DFT results

the RPA on a reaction (on r²SCAN's orbitals) predicts that cotunnite-type SrH₂ (No. 62) (reaction: release_H2) has an energy to give off H2 by the RPA of 1.95 eV per molecule.
r2SCAN meta-GGA predicts that Al₈Cr₄Sm (No. 139) has a density of 4.47 g/cm³, an energy above competing phases of -1 meV/atom and a states at Fermi level of 0.27 per eV per atom.
AFQMC on cohesion (with the RPA's size correction) predicts that Y₂O₂Se (No. 164) has a cohesive energy by AFQMC of 6.82 eV per atom and a share of the cohesive energy that comes from correlation of 28 %.
r2SCAN meta-GGA predicts that NbSr₂O₄ (No. 139) has a largest atomic moment of 0.29 μB, a magnetisation of 0.00 T, a size of the spin polarisation at Fermi level of 0.00 % and a lead of parallel spins over the best other order of -6 meV per magnetic atom.
r2SCAN meta-GGA gives the (101) surface of Pt2Si (I4/mmm) a surface energy of 1.41 J/m2.
the RPA on formation and cohesion (on r²SCAN's orbitals) predicts that CoMoB (No. 62) has a cohesive energy by the RPA of 5.79 eV per atom.
r2SCAN meta-GGA predicts that fcc Ge (spin polarization neglected) has a volume of 19.1 Å³/atom. Experiment gives Ge (Fd-3m) a volume of 22.64 Å³/atom (298 K, diffraction).
r²SCAN+U predicts that Ba2CoGe2O7 (C2/c) has a bulk modulus of 73 GPa.
HSE06 hybrid DFT predicts that Ba₃Si₂As₄ (No. 15) has a calculated band gap of 1.32 eV.
r2SCAN meta-GGA predicts that the (101) surface of CaRhBi2 (P4/nmm) has a surface energy of 0.49 J/m2.
r²SCAN+rVV10 gives NaLaC₂O₆ (No. 26) a bulk modulus of 81 GPa.
r2SCAN meta-GGA predicts that half-Heusler PbNiZr has an energy of formation of -0.50 eV/atom.
r²SCAN+DMFT at 600 K with a fixed double counting, paramagnetic gives CoYC (No. 131) (double counting: fixed, kelvin: 600) a paramagnet's gap by DMFT of 0.0 eV. When CoYC (P42/mmc) is measured, the band gap is 0 eV (a metal, no gap).
r2SCAN meta-GGA gives SnPtMg (No. 216) a density of 8.99 g/cm³, an energy above competing phases of -34 meV/atom, a cohesive energy of 4.28 eV/atom and a states at Fermi level of 0.41 per eV per atom.
r2SCAN meta-GGA gives Co₃FeZr₂(112̄3) (No. 166) a surface energy of 2.28 J/m2.
HSE06 hybrid DFT gives MoBi₆O₁₂ (No. 148) a calculated band gap of 2.70 eV.
r2SCAN meta-GGA predicts that In₂PtBa(010) (No. 63) has a surface energy of 0.61 J/m2.
an optimally tuned hybrid (PBE-based, with a spin-orbit correction) predicts that Cs2TlAgF6 (Fm-3m) has a calculated excess of the least direct gap over the band gap, by the optimally tuned hybrid of 0.00 eV.
r²SCAN+U gives karrooite (Ti₂MgO₅) (No. 63) a calculated least direct gap of 3.49 eV. As measured, it has a band gap of 3.4 eV (pseudobrookite).
r2SCAN meta-GGA predicts that SrAg8Ga4 (I4/mmm) has a net moment of 0.00 μB/atom.
r2SCAN meta-GGA gives Cu2CoGeSe4 (I-42m) a volume of 21.3 Å³/atom.
r2SCAN meta-GGA predicts that CrMg₃O₆ (No. 148) has a density of 3.63 g/cm³, an energy above competing phases of 211 meV/atom and a cohesive energy of 4.91 eV/atom.
r²SCAN+rVV10 predicts that Ti₄ZrPb₅O₁₅ (No. 75) has a calculated band gap of 2.30 eV.
r2SCAN meta-GGA predicts that In₂NbTi₃C₂(011̄1) (No. 156) has a surface energy of 2.03 J/m2.
r2SCAN meta-GGA gives AlV₂ (No. 69) a volume of 13.9 Å³/atom.
r2SCAN meta-GGA predicts that CaSrF₄ (No. 36) has a density of 3.50 g/cm³, an energy above competing phases of 119 meV/atom and a cohesive energy of 5.36 eV/atom.
r²SCAN+rVV10 gives rhombohedral Bi₂Te₃ (No. 166) (spin polarization neglected) an energy of formation of -0.27 eV/atom. In experiments on Bi2Te3 (hexagonal, R-3m), the formation enthalpy is -78.7 kJ/mol, or -0.163 eV/atom (298 K).
r2SCAN meta-GGA predicts that L12 CuNi₃ has a volume of 10.7 Å³/atom.
HSE06+D3 predicts that Cd₄HgS₅ (No. 160) has an energy of formation of -0.64 eV/atom.
r²SCAN+DMFT at 600 K gives BaNi₂As₂O₈ (No. 148) a magnetic ions' share of the states at the poorer edge of that gap of 1 %.
r2SCAN meta-GGA gives IrNiCa₂O₆ (No. 14) a shear modulus of 70 GPa and a Young's modulus of 182 GPa.
AFQMC on cohesion (against r²SCAN) gives Sc2O2S (P63/mmc) a correction by AFQMC to the cohesive energy of -0.06 eV per atom.